First-principles data

At the r2SCAN level, Co2As2O7 in P21/c shows a volume of 11.4 Å³/atom. Measurements on Co2As2O7 (P-1) find a volume of 11.81 Å³/atom (295 K, diffraction).